First-principles data

With optB88-vdW, we obtain for Ti6PtIn in Pm-3 (at 1.5 GPa) a volume of 17 Å^3/atom.
Calculations on KLaO2 in P63/mmc (keeping the KYO2 lattice) with DFT-HSE06 yield a calculated direct gap Eg,dir of 4.794 eV.
Calculations on CoGeMnRh in F-43m with DFT (LDA) yield a magnetization M of 1.2 μB per atom. In the lab, CoGeMnRh (F-43m) shows a saturation moment per atom of 1.225 μB (LiMgPdSn-type (Y-type) cubic Heusler, 5 K, vibrating sample magnetometry up to 50 kOe).
Calculations on CsHgInCl6 in P312 with DFT-HSE06 yield a lattice parameter a of 6.834 Å, a lattice constant c of 7.769 Å, a crystal density of 3.493 g/cm^3 and an average nearest-neighbor distance ⟨dNN⟩ of 2.661 Å.
With PET-OMat-S (machine-learned potential), we obtain for MnSnZn4 in R3m (remark: doubtful) a bulk modulus K of 59 GPa.
With r2SCAN+SOC, we obtain for O8Ta3 in Pmma (+0.75% [010] uniaxial strain) an electronic density of states near the Fermi level (within about 0.4 eV) of 0.418 states/eV per atom.
Calculations on Fe3Re5 in Cmmm (keeping the Mn5Fe3 lattice) with DFT-PBEsol (remark: doubtful) yield an electronic density of states near the Fermi level (within about 0.2 eV) of 0.705 states/eV per atom.
With DFT (LDA), we obtain for Ti2Ag2CoCuAl2 in P-4m2 a volume of 14 Å^3/atom.